Computed values

rev-vdW-DF2 run on tetradymite-type Bi2Te2Se (space group R-3m), +5.4% shear strain between [11-20] and [1-100] finished: elastic strain energy = 8.162 meV atom⁻¹, tangential stress = 1.424 GPa
r2SCAN run on W₂Nb₃TaC₃ (space group #156) finished: volume per atom = 13.5 A^3/atom
PBEsol run on BiCaBaAsO₆ (space group #146) finished: bulk elastic modulus = 127 GPa
HSE06 run on SrAuGa3 (space group I4mm), on the lattice of SrNiGa3 finished: density of states within about 0.2 eV of the Fermi energy = 0.293 states/eV per atom
r2SCAN run on Heusler SnCo₂Ti finished: density of states within about 0.2 eV of the Fermi energy = 0.216 states/eV per atom, average band velocity magnitude at E_F = 4.465 10⁵ m/s, spin polarization near E_F = 98.71 %, largest local magnetic moment (spin contribution) = 1.241 Bohr magnetons [experiment: ordered moment = 1.03 μB (for Co, Moment per Co)]
PBEsol+SOC run on SrRaSTe (space group #160), +3% [0001] uniaxial strain, lateral dimensions fixed finished: theoretical lowest direct bandgap = 1.714 eV
HSE06 run on K₃RbI₄Br₂Cl₂ (space group #1) finished: ω_max(Γ) of the simulation cell = 196.6 1/cm, formation energy referenced to the Cm phases of Rb₂I₂BrCl and K₂I₂BrCl = -0.448 meV atom⁻¹
PET-MAD-S 1.6 (machine-learned potential) run on InLi₂Cl₃ (space group #71) (remark: without LO-TO splitting) finished: top zone-centre optical mode = 345 1/cm
HSE12s run on IrMo (space group #123) finished: theoretical electronic band gap = 0.00 eV [experiment: IrMo (Pmma): band gap = 0 eV (a metal, no gap)]
PET-OMAD-S (machine-learned potential) run on ZnNbF6 (space group P312), +0.8% biaxial strain in the (0001) plane finished: lowest zone-center optical phonon frequency (negative if imaginary) = 104.3 1/cm
LDA run on Au5In (space group P-62m) finished: density of states within about 0.2 eV of the Fermi energy = 0.296 states/eV per atom
HSE06 run on HfAgZn2 (space group F-43m) (remark: without LO-TO splitting) finished: top zone-centre optical mode = 171 1/cm
MS-B86bl run on CoV (space group #221) finished: net magnetization = 0.98 μB per atom
HSE06 run on Fe2Co3 (space group I4/mmm) finished: density of states within about 0.2 eV of the Fermi energy = 0.219 states/eV per atom, spin polarization near E_F = 0.24 %, largest local magnetic moment (spin contribution) = 3.202 Bohr magnetons
MACE-MPA-0 (machine-learned potential) run on IrO2 (space group P42/mnm), +1.12% shear strain between [100] and [001] finished: elastic strain energy = 0.432 meV atom⁻¹, tangential stress = 1.118 GPa
HSE06 run on CuGdO₂ (space group #194), (0001) biaxial strain, ε = -1% finished: volume per atom = 15.9 A^3/atom
PBEsol run on CdCN2 (space group I-4m2) finished: formation energy = 0.08 eV per atom
optB88-vdW run on TaMoNb4W6 (space group I4/mmm) finished: density of states within about 0.4 eV of the Fermi energy = 0.595 states/eV per atom, formation energy referenced to the P4/mmm phases of TaNb₂W₃ and MoNb₂W₃ = -0.758 meV atom⁻¹
r²SCAN+D4 run on LuLaCdSiO₆ (space group #146) finished: volume per atom = 11.8 A^3/atom
PBEsol run on V₂YLaO₈ (space group #119) finished: ω_max(Γ) of the simulation cell = 894.6 1/cm, formation energy referenced to the I41/amd phases of YVO₄ and LaVO₄ = 16.11 meV atom⁻¹, G_Hill = 41.45 GPa, Hill Young's modulus E_H = 112.0 GPa, VRH Poisson's ratio = 0.351, longitudinal acoustic velocity (polycrystalline average) = 6.324 km/s
HSE06 run on Sr₂Ge₄Te₅S (space group #12) finished: theoretical lowest direct bandgap = 1.280 eV
BLYP run on ScIrGa5 (space group P4/mmm) finished: volume per atom = 18.8 A^3/atom
PET-OMat-S (machine-learned potential) run on Fe₅Mn₃ (space group #155) (remark: without LO-TO splitting) finished: top zone-centre optical mode = 343 1/cm
HSE06 run on Al₃OsMn₂ (space group #123) (remark: doubtful) finished: G_Hill = 90.53 GPa, Hill Young's modulus E_H = 216.6 GPa, elastic stiffness c11 = 223.9 GPa, elastic stiffness c12 = 90.50 GPa, elastic stiffness c13 = 79.59 GPa, elastic stiffness c33 = 148.8 GPa